Simulation summary

Compound  Space group  Case  Method  Remark  Mean atomic volume [Å3/atom]  experiment
B1 yttrium(III) nitride  -  -1.6% strain applied along the [110] axis  DFT (PBE)  -  14.5  unstrained YN (Fm-3m): volume = 14.50 Å³/atom (diffraction)
ordered Cd0.5Hg0.5Se0.5Te0.5  R3m  at 3 gigapascals  RPBE  -  32.1  -
sodium zinc arsenide (NaZnAs)  P4/nmm  +2.25% biaxial strain parallel to (001)  SevenNet-l3i5 (machine-learned potential)  -  21.4  -
As3 B1 Ga2  Imm2  -1% biaxial strain parallel to (010)  DFT (PBE)  -  19.9  -
ordered Hf0.5Ti0.5N  C2/m  +0.8% biaxial strain parallel to (001)  MACE-MPA-0 (machine-learned potential)  -  10.9  -
Co-Pd compound Co5Pd  R32  -3% strain applied along the [1-100] axis  EAM (force field)  -  11.7  -
zirconium hafnium niobium nitride (ZrHf2NbN4)  Cmmm  -  PET-MAD-S 1.6 (machine-learned potential)  -  11.6  -
Na5H7Se4O18  P-1  -  r2SCAN meta-GGA  -  11.7  volume = 11.94 Å³/atom (diffraction)
WSnO4  Pnna  -1.2% biaxial strain in the (010) plane  DFT (PBEsol)  -  13.4  unstrained WSnO4 (Pnna): volume = 13.65 Å³/atom (diffraction)
Tb-Ag-Ga compound TbAg2Ga  Fm-3m  -0.8% strain applied along the [001] axis  PET-OMat-S (machine-learned potential)  -  20.0  -
Ge2 Pb1 Si1  R3m  -3% strain applied along the [1-100] axis  DFT (PBEsol)  -  25.7  -
magnesium cobalt oxide (MgCo3O4)  Pmm2  at 10 gigapascals  DFT (PBE)  doubtful  10.4  -
α-elemental tin  Fd-3m  -1% biaxial strain parallel to (001)  DFT (PBE)  -  36.4  unstrained Sn (Fd-3m): volume = 34.19 Å³/atom (diffraction)
β-carborundum  -  +0.75% strain applied along the [110] axis  DFT (PBE)  -  10.6  unstrained SiC (F-43m): volume = 10.35 Å³/atom (diffraction)
silver copper selenide  Cmcm  at 15 gigapascals  DFT-LDA  -  14.1  AgCuSe (Pmmn) at ambient pressure: volume = 17.57 Å³/atom (diffraction)
RuNi7Si4  P-3m1  -  revPBE  -  11.6  -